DFT results

Holes in GeP2Se6 (No. 146) was studied in r2SCAN + spin-orbit coupling (remark: The undoped crystal's own electrons and holes change the coefficient by 10 μV/K or more up to 10¹⁸ per cm³ at 600 K and up to 10²⁰ at 900 K, and the second set's often at heavier doping and lower temperature too. Those values, of which some even have their sign reversed, hang on the gap, and on giving electrons and holes the same relaxation time. r2SCAN usually makes a gap too narrow. HSE06 gives these bands a gap of 1.01 eV), where its Seebeck coefficient at 300 K (doping 1e+18 per cm³) equals 659 μV/K, its Seebeck coefficient at 300 K (doping 1e+19 per cm³) equals 462 μV/K, its Seebeck coefficient at 300 K (doping 1e+20 per cm³) equals 274 μV/K and its Seebeck coefficient at 300 K (doping 1e+21 per cm³) equals 129 μV/K.

ullmannite-type IrSbSe (P213) was studied in r2SCAN, where its vibrational free energy (50 K) equals 32 meV/atom, its vibrational free energy (100 K) equals 29 meV/atom, its vibrational free energy (200 K) equals 11 meV/atom, its vibrational free energy (298 K) equals -17 meV/atom, its vibrational free energy (600 K) equals -146 meV/atom and its vibrational free energy (1000 K) equals -377 meV/atom.

CoF2 (Pa-3) was studied in r2SCAN+U, where its volume equals 10.8 Å³ per atom. When CoF2 (P42/mnm) is measured, the volume is 11.68 Å³/atom (diffraction).

Within PBEsol + spin-orbit coupling, ZrPtAl (P-62m) is found to have a plasma energy of 2.8 eV, a root mean square Fermi speed of 0.29 ×10⁶ m/s, a coupling weighted logarithmic mean phonon energy of 11 meV, a coupling weighted root mean square phonon energy of 15 meV, a lambda times mean square phonon energy of 140 meV² and a phonon energy below which half of lambda lies of 11 meV.

Within r2SCAN + spin-orbit coupling, holes in LuCuS2 (No. 156) is found to have a highest power factor over relaxation time (with a coefficient of at least 100 microvolt per K, 300 K) of 9.0 ×10¹⁰ W/(m K² s).

CaMn2P2 (No. 164) (for T = 600 K) was studied in r2SCAN, where its cubic forces at classical thermal displacements percent of harmonic equals 26, its four phonon percent of heat carrying phonons scattering equals 8 and its tunnelling percent of conductivity equals 3.

Within r2SCAN + spin-orbit coupling, Ba2InAsS5 (No. 36) is found to have a undoped conductivity over relaxation time (a, 900 K) of 0.0023 ×10¹⁸ per Ω m s, a undoped conductivity over relaxation time (b, 900 K) of 6.3e-05 ×10¹⁸ per Ω m s and a undoped conductivity over relaxation time (c, 900 K) of 0.00053 ×10¹⁸ per Ω m s.

MnSeO4 (Cmcm) was studied in r2SCAN+U, where its isochoric specific heat at 298 K equals 0.561 J/(g K).